## NiAl (space group P213), (001) surface, 11.6 Å film
PBE results
electron work function: 4.33 eV
expt.: NiAl (CsCl structure (B2), Pm-3m): work function = 4.81 eV ((110) face, photoemission low-energy cutoff)

## CuSn4 (space group Ccce), (110) surface, thickness t = 8.5 Å
AM05 results
electron work function: 3.89 eV

## L12 ScPt3 (space group Pm-3m), (111) surface, thickness t = 9.2 Å
rev-vdW-DF2 results
electron work function: 5.16 eV

## 3R graphite (C), free-standing 2D crystal, layer count 3
LDA results
remark: doubtful
electron work function: 4.52 eV
expt.: C (P63/mmc): work function = 4.8 eV (film, 7 layers, Kelvin probe force microscopy in ultra-high vacuum)

## CdI2, Al-for-Cd substitution (AlCd) in a sheet, with 8.33% aluminum and +2.25% equibiaxial strain in the sheet plane
PBEsol results
electron work function: 3.99 eV

## LiAg, (001)-oriented film, about 9 Å thick, with zinc in place of the outermost silver
PBE results
electron work function: 3.23 eV

## NiAs-type SnCu, (10-10) surface, thickness t = 7.1 Å
PBEsol results
electron work function: 4.28 eV

## hcp Ru (space group P6_3/mmc), (0001) surface, thickness t = 4.3 Å
LDA results
electron work function: 5.38 eV
expt.: work function = 5.4 eV (hcp, single crystal, (0001) face)

## Ti2S2TeSe, free-standing 2D crystal
PBEsol results
remark: doubtful
electron work function: 5.16 eV

## Li2CuO2 (space group Immm), (010) surface, 7.4 Å film
PBE results
electron work function: 3.32 eV

## TiWRu2 (space group P4/mmm), (110) surface, 8.4 Å film
r2SCAN results
electron work function: 4.68 eV

## TaGa3, (100) film, about 10 Å thick, with Pd for the outermost Ga
PBEsol results
electron work function: 4.73 eV

## MnNbAs2, (10-10)-oriented film, about 9 Å thick, with phosphorus in place of the outermost arsenic
PBE results
electron work function: 4.71 eV

## α-Ta, (110) surface, thickness t = 13.9 Å
PBE results
electron work function: 4.92 eV
expt.: work function = 4.8 eV (single crystal, (110) face, linear temperature fit extrapolated to 0 K, thermionic emission)

## Na6ZnSn2 (space group C2/m), (010) surface, thickness t = 8.2 Å
r2SCAN results
electron work function: 3.16 eV

## AuZn (space group P6_3/mmc), (10-10) surface, thickness t = 13.6 Å
RPBE results
electron work function: 3.79 eV